{"formula": "TeBr2 (tellurium dibromide)", "sg": "P42/mnm, #136", "case": "at 4 GPa", "xc": "r2SCAN+D3(BJ)", "hole mass (harmonic mean over directions) [m_e]": 0.324}
{"formula": "rock salt magnesia", "xc": "HSE06", "calculated band gap [eV]": 6.2, "measured": "band gap = 7.83 eV (rock salt)"}